Formula & Space group & System & Theory & Remark & Result & measured \\
\hline
SrPdAu$_4$ & P$\bar{6}$m2, no. 187 & - & DFT (r2SCAN) & - & density of states within about 0.2 eV of the Fermi level 0.260 states/eV per atom; Drude plasma energy (mean over directions) 4.987 eV; Drude plasma energy (in the basal plane) 4.837 eV; Drude plasma energy (along c) 5.275 eV; resistivity times mean free path, ρλ (mean over directions) 17.56 10⁻¹⁶ Ω m²; resistivity times mean free path, ρλ (in the basal plane) 19.01 10⁻¹⁶ Ω m² & - \\
RbScTe2 & P63/mmc & -0.8% biaxial strain in the (0001) plane & PET-OMAD-S (machine-learned potential) & - & energy relative to the unstrained cell 0.769 meV/atom; mean in-plane stress, positive in tension -0.472 GPa & - \\
Mn2RuC6As6 & P-31m & - & LAK & - & magnetic moment 0.7 μB/atom & - \\
SrPdH$_6$ & R$\bar{3}$m, no. 166 & - & DFT (r2SCAN) & - & lowest optical phonon at the zone centre (negative if imaginary) 88.82 cm⁻¹ & - \\
Mo$_2$N & P6$_3$/mmc, no. 194 & - & HSE12s+SOC & - & theoretical band gap 0.0 eV & Mo2N (phase not stated): band gap 0 eV (a metal, no gap) \\
LaYCu$_2$S$_4$ & P$\bar{3}$m1, no. 164 & biaxially strained by -0.75% in the (11$\bar{2}$0) plane & DFT (PBEsol) & without LO-TO splitting & highest zone-center phonon 450 cm-1 & - \\
BaSrNb$_2$O$_6$ & Fm$\bar{3}$m, no. 225 & under an applied pressure of 7.5 GPa & DFT (LDA) & - & theoretical band gap 0.0 eV & - \\
InGa$_2$Al$_2$N$_5$ & Cm, no. 8 & - & DFT (r2SCAN) & - & density 5.365 g/cm³; mean distance to the nearest neighbour 1.925 Å; lattice constant a 16.76 Å; lattice constant b 3.202 Å; lattice constant c 4.532 Å; β of the conventional cell 105.7 ° & - \\
chalcopyrite MgSiP$_2$ & I$\bar{4}$2d, no. 122 & +1% [100] uniaxial strain & DFT (r2SCAN) & - & lattice constant c 10.11 Å; density 2.279 g/cm³; mean distance to the nearest neighbour 2.325 Å; shortest distance from Si to its first shell of neighbours 2.250 Å; longest distance from Si to its first shell of neighbours 2.253 Å; mean transverse strain -0.378 % & unstrained MgSiP2 (I-42d): a = 5.72, c = 10.11 Å; unstrained MgSiP2 (chalcopyrite, I-42d): density 2.29 g/cm³ (from lattice constants) \\
TiNi$_2$ & Cmcm, no. 63 & +1% [010] uniaxial strain & DFT (r2SCAN) & without LO-TO splitting & highest zone-center phonon 285 cm-1 & - \\
MgTl2SiTe4 & I-42m & +1.5% uniaxial strain along [100] & DFT (r2SCAN) & - & energy relative to the unstrained cell 0.552 meV/atom; uniaxial stress, positive in tension 0.358 GPa & - \\
TaSi & Pnma & - & hybrid DFT (HSE06) & without LO-TO splitting & highest zone-center phonon 449 cm-1 & - \\
Ba2IrZnO6 & Fm-3m, #225 & P = 12 GPa & LDA (VWN) & not the ground state & density of states within about 0.2 eV of the Fermi level 0.691 states/eV per atom; spin polarisation near the Fermi level 20.27 %; largest spin moment on one atom 0.658 μB & - \\
LaAlSeS & Pm & - & vdW-DF-C09 & - & theoretical band gap 0.7 eV & - \\
AgPO$_3$ & C2/m, no. 12 & - & r2SCAN-L & - & volume 11 Å³/atom & AgPO3 (P21/c): volume 13.24 Å³/atom (293 K, diffraction) \\
NbWO$_4$ & P$\bar{4}$2$_1$m, no. 113 & - & DFT (LDA) & - & volume 11 Å³/atom & - \\
Ga$_2$Ge$_2$O$_7$ & C2/m, no. 12 & in the Sc$_2$Ge$_2$O$_7$ lattice & hybrid DFT (HSE06) & - & theoretical band gap 3.4 eV & - \\
W$_3$TiN$_4$ & Pm, no. 6 & - & DFT (PBEsol) & - & volume 11 Å³/atom & - \\
Ti$_2$TaC$_3$ & Immm, no. 71 & - & DFT (LDA) & - & formation energy -0.9 eV/atom & - \\
Ca$_2$FeCo$_3$Si$_2$P$_2$ & C2, no. 5 & biaxially strained by -2.4% in the (001) plane & DFT (PBEsol) & - & volume 13 Å³/atom & - \\
Hf$_3$CN$_2$ & I4/mmm, no. 139 & in the Ti$_3$CN$_2$ lattice & vdW-DF-C09 & - & density of states within about 0.2 eV of the Fermi level 0.203 states/eV per atom & - \\
LiScSTe & Cc & - & SevenNet-l3i5 (machine-learned potential) & - & volume 28 Å³/atom & - \\
Ti2AlN & P63/mmc & +2% uniaxial strain along [1-100], other dimensions held & HISS & - & theoretical band gap 0.0 eV & unstrained Ti2AlN (MAX phase, P63/mmc): band gap 0 eV (a metal, no gap) \\
CuCrO$_2$ & Cmcm, no. 63 & +3% [100] uniaxial strain & PET-OMat-S (machine-learned potential) & - & volume 12 Å³/atom & unstrained CuCrO2 (R-3m): volume 10.91 Å³/atom (diffraction) \\